DFT results

compound	symmetry	system	method	remark	result	experimental value
CrMoPt₈	P4/m, No. 83	-	r²SCAN+SOC	-	density of states within about 0.2 eV of the Fermi level 0.999 states/eV per atom; largest spin moment on one atom 3.147 μB; largest orbital moment on one atom, in size 0.082 μB	-
CeFeGe₃	I4mm, No. 107	uniaxial strain ε = -1% along [001]	rSCAN	doubtful: the average over energy may be far from the value at the Fermi level itself, and can even change the other way	density of states within about 0.2 eV of the Fermi level 0.909 states/eV per atom	-
Co₄N (tetracobalt nitride)	Pm3̄m, No. 221	-	r²SCAN+rVV10	-	density of states within about 0.2 eV of the Fermi level 0.970 states/eV per atom; spin polarisation near the Fermi level -79.56 %; largest spin moment on one atom 2.098 μB	Co4N (Pm-3m): ordered moment 1.43 μB (film, for Co, 300 K, XMCD)
NbRu₂	P6̄m2, No. 187	-	HSE	-	density of states within about 0.2 eV of the Fermi level 0.740 states/eV per atom	-
AgIn₂	P6₃/mmc, No. 194	-	DFT-LDA	-	density of states within about 0.2 eV of the Fermi level 0.343 states/eV per atom	-
RuRh4Al5	P4/mmm	-	HSEsol	-	density of states within about 0.2 eV of the Fermi level 0.152 states/eV per atom	-
δ-hafnium(III) nitride	-	uniaxial strain ε = -2.4% along [111]	GGA-PBEsol	-	density of states within about 0.2 eV of the Fermi level 0.286 states/eV per atom; mean Fermi velocity 11.17 10⁵ m/s; energy relative to the unstrained cell 7.326 meV/atom; uniaxial stress, positive in tension -8.392 GPa	-
Cu₄Pt₅	I4/mmm, No. 139	-	HSE	-	density of states within about 0.2 eV of the Fermi level 0.452 states/eV per atom	-
Ti2CuAl	Pmmm	-	r²SCAN+SOC	-	density of states within about 0.2 eV of the Fermi level 0.858 states/eV per atom; mean Fermi velocity 3.337 10⁵ m/s	-
Au₃Cu₂V	P4/mmm, No. 123	keeping the VPd₃Cu₂ lattice	HSE	-	density of states within about 0.2 eV of the Fermi level 0.425 states/eV per atom	-
IrTa₂Ti	Fm3̄m, No. 225	-	DFT-LDA	-	density of states within about 0.2 eV of the Fermi level 0.615 states/eV per atom; mean Fermi velocity 4.253 10⁵ m/s	-
Al₂In₃N₃P₂	R3m, No. 160	-	GGA-PBEsol	-	density of states within about 0.2 eV of the Fermi level 0.066 states/eV per atom	-